Calculated properties

formula; space group; system; lab value; method; volume [Å³ per atom]
PbI₂ (lead iodide); I4/mcm; -; PbI2 (R-3m): volume = 41.84 Å³/atom (diffraction); GGA-PBE; 39.0
Zr₆Pb₂Se (zirconium lead selenide); P6̄2m; -; -; r²SCAN; 22.3
KLuS₂ (potassium lutetium sulfide); P6₃/mmc; -; KLuS2 (R-3m): volume = 24.61 Å³/atom (301 K, diffraction); r²SCAN; 25.0
Cu₂CdS₂ (copper cadmium sulfide); C222; -; -; r²SCAN; 21.4
Mn3FeB4; Imm2; -; -; GGA-PBE; 8.2
Ti3Cd4C2; R-3m; no spin; -; r²SCAN; 15.8
MnBr₂ (manganese bromide); R3̄m; -; -; r2SCAN+U+rVV10; 26.9
Fe₂K₆Ge₅As₇; Cm; -; -; r²SCAN; 26.0
NbLiB₃H; Cmcm; -; -; r²SCAN; 8.7
CsNbF₆ (cesium niobium fluoride); R3̄; -; volume = 18.22 Å³/atom (diffraction); r2SCAN0; 18.0
Sc₂CI; P6₃/mmc; -; -; r²SCAN; 18.9
PtSbS; P2₁3; -; -; r²SCAN; 20.3
Pd₃BrCl₅; P1̄; -; -; r2SCAN+rVV10; 23.4
Zr₃Si₂B₄; Immm; -; -; GGA-PBE; 12.4
Zr-Ta-Nb-Co compound ZrTaNb₂Co₂; Fmm2; -; -; r²SCAN; 16.0
Sc3Pd3BeSi2; P-62m; -; -; r²SCAN; 15.8
GdRhP (gadolinium rhodium phosphide); I4₁md; -; -; r²SCAN; 18.8
Bi₂K₃O₂F₅; P4/nmm; -; -; r²SCAN; 16.7
beta-V₂Mn₂O₇; C2/m; -; volume = 12.85 Å³/atom (diffraction); r²SCAN; 12.4
BaSrF₄ (barium strontium fluoride); P6̄; -; -; r²SCAN; 16.3
HfTi₂Cr₃Ge₃ (hafnium titanium chromium germanide); Pnma; -; -; r²SCAN; 15.7
IrTeCl; P2₁3; -; -; r2SCAN+D4; 20.8
RbKZnBr₄ (rubidium potassium zinc bromide); Cmcm; -; -; r²SCAN; 37.7
NaBaFeH₇ (sodium barium iron hydride); P4̄2₁m; nonmagnetic calculation; -; r²SCAN; 11.0
NeCoF₃; I4/mcm; -; -; r2SCAN+U; 11.3
Lu₇Sc₅O₁₈ (lutetium scandium oxide); P2₁/c; -; -; HSE; 12.2
Cr2V3Se6; P312; -; -; r²SCAN; 18.9
UNb2B4; Immm; -; -; GGA-PBEsol; 11.4
NaAgAs2S4; P1; -; -; r²SCAN; 22.3
TiSrNF₃; Cmc2₁; -; -; r2SCAN+rVV10; 13.2
Fe₂Th₂Si₂C; C2/m; -; -; r²SCAN; 17.2
HfCo₄Ge₂ (hafnium cobalt germanide); P4₂/mnm; -; -; GGA-PBE; 13.2